ε-InSe: theory against experiment

Lattice constant a: calculated: HSE06+D3 4.029 Å; r²SCAN+D3(BJ) 4.023 Å; PBE+D3(BJ) 4.036 Å; r²SCAN+rVV10 4.019 Å | lab: 4.005 Å (X-ray diffraction)
Lattice constant c: calculated: r²SCAN+rVV10 16.84 Å; HSE06+D3 17.12 Å; r²SCAN+D3(BJ) 16.88 Å; PBE+D3(BJ) 16.61 Å | lab: 16.7 Å (ε-2H, single crystal, undoped, melt-grown, convergent beam electron diffraction); 16.64 Å (X-ray diffraction)
Band gap: calculated: PBE+D3 0.27 eV; M06-HF 5.88 eV; evGW0@r²SCAN 1.38 eV; GW (G0W0 from HSE06) 1.49 eV; hybrid DFT (HSE06) 1.05 eV; optB86b-vdW 0.23 eV; GW (G0W0 from r²SCAN) 1.41 eV; DFT (LDA) 0.17 eV; PBEsol+D3 0.30 eV; PBE0 1.60 eV; DFT (r2SCAN) 0.70 eV; GW (G0W0 from PBEsol) 0.77 eV; TASK 1.49 eV; optB88-vdW 0.21 eV | lab: 1.31 eV (4 K, near-band-edge photoluminescence peak)
Highest zone-center phonon (calculated without LO-TO splitting): calculated: vdW-DF3-opt2 218.9 cm⁻¹; DFT (LDA) 231.1 cm⁻¹; PET-OMat-S+D3(BJ) (machine-learned potential) 220.9 cm⁻¹; CHGNet 0.3.0+D3(BJ) (machine-learned potential) 166.9 cm⁻¹; r²SCAN+rVV10 228.5 cm⁻¹; HSE06+D3 230 cm⁻¹; PET-OMAD-S+D3(BJ) (machine-learned potential) 229 cm⁻¹; SevenNet-l3i5+D3(BJ) (machine-learned potential) 212.7 cm⁻¹; PET-MAD-S 1.6+D3(BJ) (machine-learned potential) 233.3 cm⁻¹; SevenNet-0+D3(BJ) (machine-learned potential) 235.2 cm⁻¹; rVV10 211.3 cm⁻¹; rev-vdW-DF2 218.3 cm⁻¹; PBE+D3(BJ) 222.7 cm⁻¹; vdW-DF2 195.3 cm⁻¹ | lab: 226 cm⁻¹ (Raman scattering)